Calculations on trigonal Ba2SrAs2 (barium strontium arsenide) [P-3m1, no. 164] (-1.5% biaxial strain in the (0001) plane) with DFT (PBEsol) yield a volume of 34.5 Å³ per atom.

Calculations on cubic FNa3O4Se [P-43m, no. 215] with DFT (PBEsol) yield a volume of 14.1 Å³ per atom.

Calculations on HfSiO4 [I41/amd] (+3% biaxial strain in the (001) plane) with PET-OMat-S+D3(BJ) (machine-learned potential) yield a volume of 11.3 Å³ per atom. Measurements on unstrained HfSiO4 (I41/amd) find a volume of 10.73 Å³/atom (diffraction).

Calculations on tetragonal intermetallic ZrZnAg [I4mm, no. 107] with AM05 yield a volume of 17.4 Å³ per atom.

With DFT (PBEsol), we obtain for monoclinic SrIn2O4 (strontium indium oxide) [P2_1, no. 4] a volume of 15.3 Å³ per atom. Experimentally, SrIn2O4 (Pnma) has a volume of 13.10 Å³/atom (diffraction).

With PET-OMAD-S+D3(BJ) (machine-learned potential), we obtain for monoclinic Cl2PtS2 [C2/m, no. 12] a volume of 19.2 Å³ per atom.

With vdW-DF2, we obtain for ZrRuSb [F-43m] a volume of 22.9 Å³ per atom.

Calculations on orthorhombic BeCd2Zn2Te5 (beryllium cadmium zinc telluride) [Imm2, no. 44] with DFT (r2SCAN) yield a volume of 29.8 Å³ per atom.

With DFT (r2SCAN), we obtain for tetragonal CsRbNa2S2 (cesium rubidium sodium sulfide) [P4mm, no. 99] a volume of 29.1 Å³ per atom.

With DFT (PBEsol), we obtain for rhombohedral Al4As4InP [R3m, no. 160] (+2% biaxial strain in the (0001) plane) a volume of 24.1 Å³ per atom.

With optB86b-vdW, we obtain for CaMgRh2N2 [P4/mmm] a volume of 14.3 Å³ per atom.

With DFT (PBEsol), we obtain for ilmenite-type MnNiO3 (-1% biaxial strain in the (0001) plane) a volume of 8.9 Å³ per atom.